Computed values

According to PBE+D3(BJ), Bi substituting for Te (site 1 of 2) in Sn4SSe5Te2 (space group P3m1) (25% Bi) has a density of electronic states g(E) within roughly 0.4 eV on either side of the Fermi level of 0.327 states/eV per atom.

According to r2SCAN+D3(BJ), a free-standing 2D crystal of Sn<sub>2</sub>S<sub>3</sub>Se (space group Cm) (1 layer) has an energy of cleavage of 0.3 J m⁻².

According to GGA-PBEsol, a D023 zirconium trialuminide(100) slab (10.0 Å film) has a mean nearest-neighbor separation of 2.815 Å, a slab thickness between the outermost nuclei of 8.325 Å and a minimum distance between any two atoms of 2.782 Å.

According to r²SCAN, the (11-20) surface of rubidium hexafluoroantimonate (RbSbF<sub>6</sub>) (space group R-3) (11.6 Å film) has an E<sub>surf</sub> of 0.1 J m⁻².

At the PBE+D3(BJ) level, a free-standing 2D crystal of Pb<sub>3</sub>SnI<sub>8</sub> (space group P2/m) (2 layers) shows a mean nearest-neighbor separation of 3.221 Å, an out-of-plane distance between the outermost atoms of 10.90 Å and an average interlayer distance d of 7.069 Å.

At the r²SCAN level, a Sn<sub>As</sub> center (site 2 of 2) in NbMoAs<sub>2</sub> (space group P-3m1) (1 in 16) shows a lattice parameter a of 6.784 Å, a lattice parameter c of 6.863 Å, a ⟨d⟩ from the doped site to its 6 NNs of 2.747 Å and a per-atom volume change ΔV/V<sub>0</sub> of 1.424 %.

According to GGA-PBEsol, the (001) surface of vanadium disilicide (VSi<sub>2</sub>) (space group Fddd) (6.2 Å film) (remark: doubtful: it includes the strain energy of another functional's geometry) has an E<sub>surf</sub> of 2.3 J m⁻².

According to PET-OMat-S (machine-learned potential), InGaN<sub>2</sub> (space group P3m1) has a mean atomic volume of 14 Å3/atom.

According to HSE, the (100) surface of Al5PAs4 (space group I-4m2) (4.0 Å film) has a calculated band gap of 2.7 eV.

According to WC, a (110) film of Cs2PtBr6 (about 8 Å thick, with I for the outermost Br) has a CBM depth below vacuum of 4.7 eV.

According to r²SCAN, a MgCd<sub>2</sub>Zn<sub>3</sub>O<sub>6</sub>(10-10) slab (space group P31m) (15.3 Å film) has an ionization potential of 5.8 eV.

At the GGA-PBEsol level, a neutral Cu vacancy in L11 PtCu (space group R-3m) (32-atom cell) (remark: doubtful) shows a density of electronic states g(E) within roughly 0.4 eV on either side of the Fermi level of 0.553 states/eV per atom.

According to rev-vdW-DF2, Cr<sub>2</sub>Se<sub>2</sub>Te (space group R3m) has a mean atomic volume of 21 Å3/atom.

According to GGA-PBE, BaSrH<sub>3</sub>NO<sub>6</sub> (space group P-6) has a D<sub>calc</sub> of 3.674 g/cm3, a mean nearest-neighbor separation of 1.368 Å, a lattice parameter a of 6.895 Å, a lattice parameter c of 3.711 Å, an average distance between Ba and its 15 nearest neighbours of 2.970 Å and an average distance between Sr and its 15 nearest neighbours of 2.816 Å.

At the PET-OMAD-S (machine-learned potential) level, a Ga<sub>2</sub>NAs(11-20) slab (space group P3m1) (5.4 Å film) shows an E<sub>surf</sub> of 0.4 J m⁻².

According to BLYP, Nowotny–Juza lithium zinc arsenide has a G<sub>H</sub> of 34.80 GPa, a Hill-averaged Young's modulus of 83.48 GPa, an elastic stiffness coefficient c<sub>11</sub> of 89.50 GPa, an elastic stiffness coefficient c<sub>12</sub> of 24.65 GPa, an elastic stiffness coefficient c<sub>44</sub> of 36.48 GPa and a ν<sub>H</sub> of 0.199.

According to LDA, a Li<sub>2</sub>Au<sub>5</sub>(100) slab (space group C2/m) (14.0 Å film) (remark: doubtful: it includes the strain energy of another functional's geometry) has an E<sub>surf</sub> of 1.1 J m⁻².

According to HSE06@PBE, a CsLiS(11-20) slab (space group P6<sub>3</sub>/mmc) (4.3 Å film) has an ionization potential of 4.2 eV.

According to r²SCAN, a thin (10-10)-oriented layer of KSnAs (about 7 Å thick, with P for the outermost As) has a CBM depth below vacuum of 2.6 eV.

At the SevenNet-0 (machine-learned potential) level, a neutral Cu vacancy in delafossite CuScO2 (space group R-3m) (28-atom cell, from the pure elements) shows an energy of formation of 0.6 eV.

At the GGA-PBEsol level, a neutral V<sub>Al</sub> center (site 3 of 4) in GaAl<sub>2</sub>Sb<sub>3</sub> (space group P3m1) (36-atom cell, from the pure elements) (remark: doubtful) shows an energy of formation of 2.2 eV.

At the PET-OMat-S (machine-learned potential) level, Mg<sub>4</sub>PdZn (space group C2/m) shows a K<sub>0</sub> of 50 GPa.

At the rVV10 level, a neutral Sb interstitial in MnSb2Se4 (space group P-1) (28-atom cell) (remark: not the ground state) shows a net spin magnetic moment per cell of 19 Bohr magnetons and a maximum local spin moment of 4.130 Bohr magnetons.

At the r²SCAN level, SnGe7C4 (space group Cm) shows a density of electronic states g(E) within roughly 0.4 eV on either side of the Fermi level of 0.115 states/eV per atom.

According to GGA-PBEsol, a Hg<sub>2</sub>SSe(11-20) slab (space group P3m1) (4.3 Å film) has a CBM depth below vacuum of 4.1 eV.

At the optB86b-vdW level, a polar orthorhombic hafnia(100) slab (space group Pca2<sub>1</sub>) (10.4 Å film) shows an ionization potential of 7.3 eV.

At the GGA-PBEsol level, a neutral N<sub>i</sub> center in Ta<sub>4</sub>N<sub>5</sub> (space group I4/m) (36-atom cell) shows a density of electronic states g(E) within roughly 0.4 eV on either side of the Fermi level of 0.172 states/eV per atom.

According to PBE+D3(BJ), TlGaSeTe (space group P6<sub>3</sub>mc) (remark: doubtful) has a density of electronic states g(E) within roughly 0.2 eV on either side of the Fermi level of 0.106 states/eV per atom.

At the vdW-DF-cx level, a sheet of TiOBr (space group Pmmn) (1 layer) shows a calculated band gap of 0.0 eV. When TiOBr (Pmmn) is measured, the optical gap is 2.0 eV (roughly, between 4 and 300 K, by optical transmittance, on a single crystal).

According to HSE06@PBE, SnZnTe2 (space group R3m) has a calculated min. direct gap of 0.379 eV.

At the GGA-PBEsol level, the (001) surface of TaNb4N5 (space group I4/m) (6.5 Å film) shows an E<sub>vac</sub> − E<sub>F</sub> of 3.3 eV.

According to MACE-MPA-0 (machine-learned potential), VCrB4 (space group Immm) has a G<sub>H</sub> of 219.2 GPa, a Hill-averaged Young's modulus of 517.2 GPa, a highest Γ-point phonon frequency of the simulation cell of 925.5 cm-1, an enthalpy of mixing ΔH<sub>mix</sub> from the P6/mmm end members VB<sub>2</sub> and CrB<sub>2</sub> of 14.01 meV per atom, a ν<sub>H</sub> of 0.180 and a longitudinal wave velocity of the polycrystalline aggregate of 10.28 km/s.